DFT results

Cd1 Na2 O4 Pb1 [I-42m, tetragonal] / SevenNet-0 (machine-learned potential) / shear modulus (Hill average) 13.32 GPa / Young's modulus (Hill average) 36.74 GPa / elastic constant C11 61.75 GPa / elastic constant C12 54.28 GPa / elastic constant C13 41.90 GPa / elastic constant C33 59.60 GPa
Cl1 N2 Sr2 [C2/c, monoclinic] / MACE-MPA-0 (machine-learned potential) / shear modulus (Hill average) 21.87 GPa / Young's modulus (Hill average) 56.21 GPa / Poisson's ratio (Hill average) 0.285 / longitudinal speed of sound in a polycrystal 4.363 km/s / transverse speed of sound in a polycrystal 2.393 km/s / elastic Debye temperature 289.0 K
As2 Ba1 Zr1 [P63/mmc, hexagonal] / PET-OMat-S (machine-learned potential) / shear modulus (Hill average) 34.49 GPa / Young's modulus (Hill average) 87.36 GPa / elastic constant C11 93.12 GPa / elastic constant C12 39.09 GPa / elastic constant C13 47.27 GPa / elastic constant C33 111.9 GPa
Ge1 Os4 Si3 [R3, rhombohedral] / PET-OMAD-S (machine-learned potential) / shear modulus (Hill average) 59.80 GPa / Young's modulus (Hill average) 162.4 GPa / elastic constant C11 333.2 GPa / elastic constant C12 143.1 GPa / elastic constant C13 105.1 GPa / elastic constant C33 343.1 GPa
Cr2 Cu1 Mn1 N1 [P4/mmm, tetragonal] / MACE-MPA-0 (machine-learned potential) / shear modulus (Hill average) 93.76 GPa / Young's modulus (Hill average) 238.0 GPa / elastic constant C11 395.7 GPa / elastic constant C12 119.7 GPa / elastic constant C13 95.44 GPa / elastic constant C33 211.2 GPa
Ge4 Se1 Te3 [Cmmm, orthorhombic] / PBEsol / shear modulus (Hill average) 45.38 GPa / Young's modulus (Hill average) 108.0 GPa / Poisson's ratio (Hill average) 0.190 / longitudinal speed of sound in a polycrystal 4.326 km/s / transverse speed of sound in a polycrystal 2.676 km/s / elastic Debye temperature 301.9 K
CdV2O6 [Amm2] / PBEsol / shear modulus (Hill average) 10.93 GPa / Young's modulus (Hill average) 30.91 GPa / Poisson's ratio (Hill average) 0.414 / longitudinal speed of sound in a polycrystal 4.714 km/s / transverse speed of sound in a polycrystal 1.803 km/s
MgAl2Se4 [I-42m] / PBEsol / shear modulus (Hill average) 17.95 GPa / Young's modulus (Hill average) 46.62 GPa / elastic constant C11 59.43 GPa / elastic constant C12 46.15 GPa / elastic constant C13 24.73 GPa
Ba2 Cs1 I1 O6 [R3, rhombohedral] / PBEsol / shear modulus (Hill average) 18.21 GPa / Young's modulus (Hill average) 48.05 GPa / elastic constant C11 66.05 GPa / elastic constant C12 21.82 GPa / elastic constant C13 36.26 GPa / elastic constant C33 88.55 GPa
Os [P63/mmc] / PET-OMAD-S (machine-learned potential) / shear modulus (Hill average) 238.3 GPa / Young's modulus (Hill average) 592.3 GPa / elastic constant C11 709.8 GPa / elastic constant C12 232.8 GPa / elastic constant C13 191.1 GPa / elastic constant C33 808.1 GPa; vs experiment: shear modulus = 275.2 GPa (single crystal, Hill average of measured single-crystal constants), Young's modulus = 620 GPa (hexagonal, 298 K), C11 = 749.5 GPa (single crystal, 300 K), C12 = 229.9 GPa (single crystal, 300 K), C13 = 217.8 GPa (single crystal, 300 K), C33 = 819.9 GPa (single crystal, 300 K)
LiHfRhSi [F-43m] / PBEsol / shear modulus (Hill average) 79.10 GPa / Young's modulus (Hill average) 204.0 GPa / elastic constant C11 228.0 GPa / elastic constant C12 128.1 GPa / elastic constant C44 107.7 GPa
Bi4 Ga4 Hg1 Se1 [R3m, rhombohedral] / PET-MAD-S 1.6 (machine-learned potential) / shear modulus (Hill average) 21.83 GPa / Young's modulus (Hill average) 55.99 GPa / elastic constant C11 74.88 GPa / elastic constant C12 27.06 GPa / elastic constant C13 23.84 GPa / elastic constant C33 87.10 GPa
As3 P1 Se2 Te4 [Cm, monoclinic] / rVV10 / shear modulus (Hill average) 20.44 GPa / Young's modulus (Hill average) 50.30 GPa / highest zone-centre vibration of the computed cell 247.3 cm⁻¹ / Poisson's ratio (Hill average) 0.231
Al5 Ga2 P4 Sb3 [R3m, rhombohedral] / PBEsol / shear modulus (Hill average) 35.65 GPa / Young's modulus (Hill average) 90.82 GPa / elastic constant C11 118.2 GPa / elastic constant C12 43.95 GPa / elastic constant C13 35.28 GPa / elastic constant C33 137.1 GPa
Li2LaInO4 [I-42m] / PBEsol / shear modulus (Hill average) 32.90 GPa / Young's modulus (Hill average) 88.31 GPa / elastic constant C11 224.9 GPa / elastic constant C12 68.47 GPa / elastic constant C13 56.93 GPa
Ag2 Al2 S3 Se1 [C2, monoclinic] / PET-OMAD-S (machine-learned potential) / shear modulus (Hill average) 17.87 GPa / Young's modulus (Hill average) 49.23 GPa / highest zone-centre vibration of the computed cell 427.7 cm⁻¹ / energy of mixing from AgAlSe2 and AgAlS2 in the I-42d structure 2.591 meV/atom / Poisson's ratio (Hill average) 0.378 / longitudinal speed of sound in a polycrystal 4.596 km/s
scandium sesquiselenide [R-3c, rhombohedral] / PET-OMAD-S (machine-learned potential) / shear modulus (Hill average) 30.36 GPa / Young's modulus (Hill average) 79.12 GPa / elastic constant C11 98.66 GPa / elastic constant C12 46.57 GPa / elastic constant C13 51.28 GPa / elastic constant C33 107.9 GPa
Ca1 La2 Te3 [P-3m1, trigonal] / SevenNet-l3i5 (machine-learned potential) / shear modulus (Hill average) 13.81 GPa / Young's modulus (Hill average) 36.92 GPa / elastic constant C11 55.32 GPa / elastic constant C12 22.12 GPa / elastic constant C13 34.04 GPa / elastic constant C33 48.22 GPa
As4 In7 Sb3 [R3m, rhombohedral] / PBEsol / shear modulus (Hill average) 22.16 GPa / Young's modulus (Hill average) 57.73 GPa / elastic constant C11 81.77 GPa / elastic constant C12 34.92 GPa / elastic constant C13 29.06 GPa / elastic constant C33 89.63 GPa
Ba1 Po3 S1 Sr5 Te2 [Cm, monoclinic] / PET-MAD-S 1.6 (machine-learned potential) / shear modulus (Hill average) 21.16 GPa / Young's modulus (Hill average) 52.88 GPa / Poisson's ratio (Hill average) 0.249 / longitudinal speed of sound in a polycrystal 3.400 km/s / transverse speed of sound in a polycrystal 1.965 km/s / elastic Debye temperature 193.8 K
Ge1 O6 Y2 Zn1 [R-3, rhombohedral] / PBEsol / shear modulus (Hill average) 47.97 GPa / Young's modulus (Hill average) 129.4 GPa / elastic constant C11 272.3 GPa / elastic constant C12 154.3 GPa / elastic constant C13 65.86 GPa
Cd1 O6 Sr5 [C2/m, monoclinic] / MACE-MPA-0 (machine-learned potential) / shear modulus (Hill average) 51.39 GPa / Young's modulus (Hill average) 128.6 GPa / Poisson's ratio (Hill average) 0.251 / longitudinal speed of sound in a polycrystal 5.393 km/s / transverse speed of sound in a polycrystal 3.110 km/s / elastic Debye temperature 401.1 K
BaCaPI [R3m] / PET-OMat-S+D3(BJ) (machine-learned potential) / shear modulus (Hill average) 19.28 GPa / Young's modulus (Hill average) 48.20 GPa / elastic constant C11 60.51 GPa / elastic constant C12 17.30 GPa / elastic constant C13 20.37 GPa / elastic constant C33 52.27 GPa
Ba1 Cl4 Sr1 [P4/mmm, tetragonal], superlattice period 1 + 1 / PET-MAD-S 1.6 (machine-learned potential) / shear modulus (Hill average) 13.53 GPa / Young's modulus (Hill average) 36.00 GPa / Poisson's ratio (Hill average) 0.331 / longitudinal speed of sound in a polycrystal 4.018 km/s / transverse speed of sound in a polycrystal 2.021 km/s / elastic Debye temperature 215.6 K